Crystal & Symmetry & Case & Functional & Remark & Computed band-gap energy [eV] & measured \\
\hline
ordered NiTe0.5Se1.5 & Pm & - & MGGAC & - & 0.00 & - \\
Pb3SnSe4 & C2/m & under 2 GPa & r²SCAN & - & 0.21 & - \\
ordered ZnS0.25Se0.75 & Pmn2_1 & - & CAM-B3LYP & - & 5.22 & - \\
YCr4Cu3O12 & Im-3 & - & GGA-PBEsol & - & 0.00 & - \\
Hf5Pt4Au & P4/mmm & with the lattice vectors of Ti5Pt4Au & r2SCAN+rVV10 & - & 0.00 & - \\
Ti5Pb & Cmmm & - & SOGGA11 & - & 0.00 & - \\
Fr3RbNa2BiAs & P3m1 & with the lattice vectors of Cs3RbNa2BiAs & HSE & - & 0.35 & - \\
NaMnAsO4 & I-4 & parallel spins & HSE & - & 3.32 & - \\
La2Zr2O7 & P2_1 & - & GGA-PBEsol & - & 4.00 & - \\
MoSe2 & P-6m2 & under 1 GPa & HSE06+D3 & - & 1.75 & MoSe2 (P-6m2): optical gap = 1.64 eV (film, 1 layer, 12 K, micro-photoluminescence) \\
CaBi2O6 & P-31m & (10-10) biaxial strain, ε_∥ = +1%, ε_⊥ = 0 & GGA-PBEsol & - & 1.01 & - \\
MgAgAlSe3 & Cm & Cm-type order, 57% pairs of dissimilar atoms & BEEF-vdW & - & 0.46 & - \\
Hf5Pd3 & P4/mmm & - & LDA & - & 0.00 & - \\
ReTe2Cl12 & P-1 & +2.4% uniaxial strain along [001], other dimensions held & LDA & - & 0.33 & - \\
LiLuS2 & R-3m & (0001) biaxial strain, ε_∥ = -4.5%, ε_⊥ = 0 & HSE & - & 2.47 & - \\
BeCu2SiSe4 & Fmm2 & - & rSCAN & - & 0.99 & - \\
LaZrNi2Ge2 & P-3m1 & - & LDA & - & 0.00 & - \\
Al4Co5 & I4/mmm & with the lattice vectors of Fe4Co5 & HSE & - & 0.00 & - \\
Pt4FeZn3 & I4/mmm & - & rMS-RPBEl & - & 0.00 & - \\
Ba2Bi2O5 & P2_1/c & under 3 GPa & N12 & - & 1.91 & - \\
Mg2Zn2S3Te & R3m & - & HSE & - & 1.29 & - \\
HfTi2S6 & P-31m & - & r2SCAN+D3(BJ) & - & 0.51 & - \\
Fe7Ni2 & P-3m1 & (0001) plane strained biaxially by +3.6% & HSE & - & 0.00 & - \\
PtPdSe3S & Cm & - & r2SCAN-L & doubtful: the cells may differ in a second way, such as a distortion that only some of them made, so their differences needn't come from the stated change & 0.15 & - \\